We ran HSE on Ca4YO(BO3)3 in Cm, no. 8 and found that its volume is 12.4 Å^3/atom.
We ran r2SCAN+rVV10 on Li2Si in R-3m, no. 166 and found that its volume is 16.7 Å^3/atom.
When NaBi2FeO6 in R3, no. 146 is calculated with r2SCAN+U, the volume is 13.5 Å^3/atom.
We ran r²SCAN on RbTlSe3 in Cmc21, no. 36 and found that its volume is 32.3 Å^3/atom.
We ran r²SCAN on CuNi2O4 in I41/amd, no. 141 and found that its volume is 9.5 Å^3/atom.
When Fe4Co5 in I4/mmm, no. 139 is calculated with r2SCAN+rVV10, the volume is 11.2 Å^3/atom.
When GdRuO4 in C2/c, no. 15 is calculated with r2SCAN+rVV10, the volume is 12.2 Å^3/atom.
When Sr3Ag3In8 in Immm is calculated with r²SCAN, the volume is 25.9 Å^3/atom.
As measured, KSnAs (P63mc) has a volume of 31.13 Å³/atom (diffraction). We ran HSE06+D3 on KSnAs in P63mc, no. 186 and found that its volume is 29.6 Å^3/atom.
When BaTb2MgO5 in Pnma is calculated with r²SCAN, the volume is 13.9 Å^3/atom.
We ran r2SCAN+rVV10 on HoTeI in Pmmn, no. 59 and found that its volume is 37.6 Å^3/atom.
We ran r2SCAN+rVV10 on KV3O8 in P21/m, no. 11 and found that its volume is 12.8 Å^3/atom.
When YBi3O6 in P1, no. 1 (spin-restricted) is calculated with r²SCAN, the volume is 17.4 Å^3/atom.
In experiments on KNdTe2 (R-3m), the volume is 36.97 Å³/atom (diffraction). We ran r2SCAN+rVV10 on KNdTe2 in R-3m, no. 166 and found that its volume is 37.0 Å^3/atom.
We ran r2SCAN+rVV10 on ThPtGa3 in I4mm, no. 107 and found that its volume is 19.2 Å^3/atom.
We ran r²SCAN on Nd2Ru3Pd in R-3m and found that its volume is 18.7 Å^3/atom.
We ran r²SCAN on GaTi2F9 in P-3m1, no. 164 and found that its volume is 14.5 Å^3/atom.
When Co2AlSi2 in P-3m1, no. 164 is calculated with r²SCAN, the volume is 12.0 Å^3/atom.
When CoMo17N36 in R3m, no. 160 is calculated with r²SCAN, the volume is 9.4 Å^3/atom.
We ran r²SCAN on Mg2TiO4 in I4/mmm, no. 139 and found that its volume is 11.1 Å^3/atom.
We ran r²SCAN on Na2GdCl5 in Pnma, no. 62 and found that its volume is 23.7 Å^3/atom.
Experiment gives BaTi6O13 (P-1) a volume of 11.44 Å³/atom (diffraction). When BaTi6O13 in P-1, no. 2 is calculated with r²SCAN, the volume is 11.5 Å^3/atom.
When Pd4SnAs in P21/m, no. 11 is calculated with r²SCAN, the volume is 16.6 Å^3/atom.
We ran r²SCAN on TbMgNi in Cmcm and found that its volume is 21.1 Å^3/atom.
When K16Na16ZrO3(TeO3)15 in P3, no. 143 is calculated with r²SCAN, the volume is 17.7 Å^3/atom.
When Y2ScIn in Cmcm, no. 63 is calculated with r²SCAN, the volume is 27.2 Å^3/atom.
We ran r2SCAN+rVV10 on Hg8Cd3RuTe12 in P1, no. 1 and found that its volume is 34.0 Å^3/atom.
We ran r²SCAN on Ti2V2C3 in R-3m, no. 166 and found that its volume is 10.5 Å^3/atom.
When Gd5Si2BO13 in Pm, no. 6 is calculated with r²SCAN, the volume is 12.2 Å^3/atom.
In experiments on Na4OBr2 (I4/mmm), the volume is 21.77 Å³/atom (diffraction). When Na4OBr2 in I4/mmm, no. 139 is calculated with r²SCAN, the volume is 21.2 Å^3/atom.
When MgCuSn (F-43m) is measured, the volume is 20.09 Å³/atom (diffraction). When MgCuSn in F-43m, no. 216 is calculated with r²SCAN, the volume is 19.6 Å^3/atom.
We ran HSE on CrTiSbO6 in P42nm, no. 102 and found that its volume is 10.6 Å^3/atom.